Th3P4-type La3Se4 | HSE06 hybrid DFT | volume 26.6 Å3/atom [observed: volume = 26.56 Å³/atom (diffraction)]
BaB6 [Pm-3m, No. 221] | SCAN | volume 11.0 Å3/atom [observed: volume = 11.11 Å³/atom (diffraction)]
SnSr2S3F2 [Pnma, No. 62] | BLYP | volume 22.8 Å3/atom [observed: volume = 20.79 Å³/atom (diffraction)]
fcc Ca | BEEF-vdW | volume 43.0 Å3/atom [observed: volume = 43.93 Å³/atom (298 K, diffraction)]
CaC2-type LaC2 | rev-vdW-DF2 | volume 16.8 Å3/atom [observed: volume = 16.95 Å³/atom (diffraction)]
Mg2Si [Fm-3m] | OFR2 | volume 20.9 Å3/atom [observed: volume = 21.34 Å³/atom (diffraction)]
naquite (FeSi) | r2SCANh | volume 11.1 Å3/atom
Li2MoO6Te [P2_1/c, No. 14] | DFT (PBE) | volume 12.7 Å3/atom [observed: volume = 12.17 Å³/atom (293 K, diffraction)]
chalcopyrite GaCuSe2 [I-42d, No. 122], on the r2SCAN structure | AFQMC (remark: in a supercell of 8 atoms, carried to the infinite crystal by the RPA) | volume 21.6 Å3/atom [observed: volume = 21.76 Å³/atom (293 K, diffraction)]
antiferroelectric orthorhombic HfPbO3 | HSE06 hybrid DFT | volume 14.2 Å3/atom [observed: volume = 13.97 Å³/atom (diffraction)]
Pd2HfIn [Fm-3m] | AM05 | volume 17.1 Å3/atom
sigma-Ta2Al [P42/mnm] | RPBE | volume 17.5 Å3/atom